DFT results

rock-salt BaS (Fm-3m), (110) surface, 17.8 Å film; DFT (LDA); VBM depth below vacuum 4.03 eV [lab value: BaS (cubic, Fm-3m): ionisation energy 4.9 eV (298 K, photoelectric threshold)]
Ga5AlP6 (010) (Cm), 11.5 Å thick film; DFT-PBE; VBM depth below vacuum 5.42 eV
GST124 (GeSb2Te4) (R3m), neutral oxygen interstitial defect, 28-atom supercell, elemental reference states; r2SCAN+rVV10 (remark: doubtful: it includes the strain energy of another functional's geometry); formation energy E_f -1.02 eV
trirutile magnesium tantalate; HSE06@PBE; theoretical minimum vertical band gap 4.815 eV [lab value: optical gap 4.28 eV (at an unstated temperature, from the absorption edge in transmission, on a single crystal)]